Experiment gives MnTe (P63/mmc) an optical gap of 1.35 eV (hexagonal, 80 K, optical absorption). We ran GW (G0W0 from r2SCAN) on α-MnTe (space group P63/mmc) and found that its computed bandgap energy is 1.25 eV.

In the lab, LiNb0.75Ta0.25O3 (alloy, R3c) shows a band gap of 4.1 eV (diffuse reflectance). We ran GW (G0W0 from r2SCAN) on Li4TaNb3O12 (space group R3) and found that its computed bandgap energy is 5.40 eV.

We ran r2SCAN+U on Li2Ni3O6 (space group P-1) and found that its computed bandgap energy is 0.56 eV.

When rhombohedral ThFeH6 (space group R-3m, no. 166) is calculated with HSE06, the computed bandgap energy is 3.39 eV.